Calculated properties

Task: estimate the r2SCAN+D3(BJ)-ATM+SOC result for LaAg₄Si₂ [No. 139].
Answer: density of states within about 0.2 eV of the Fermi level 0.313 states/eV per atom

Q: What does PET-MAD-S 1.6 (machine-learned potential) give for GaAl₂As₃ [No. 156] (-2% biaxial strain in the (10-10) plane)?
A: The mean lattice thermal conductivity at 300 K is 47.47 W/(m K), the lattice thermal conductivity across the c axis at 300 K is 51.67 W/(m K), the lattice thermal conductivity along the c axis at 300 K is 39.06 W/(m K) and the mean lattice thermal conductivity at 300 K with a single isotope of each element is 48.05 W/(m K).

Task: estimate the DFT-LDA result for delafossite copper aluminum oxide [No. 166] (+1% biaxial strain in the (10-10) plane) (remark: without LO-TO splitting).
Answer: top optical phonon 755 cm-1
As measured, unstrained CuAlO2 (rhombohedral delafossite, R-3m) has a highest zone-centre phonon of 767.2 cm⁻¹ (Raman spectroscopy).

Q: What does WC give for BeCd₃Te₃S [No. 8]?
A: The volume is 28.0 Å³/atom.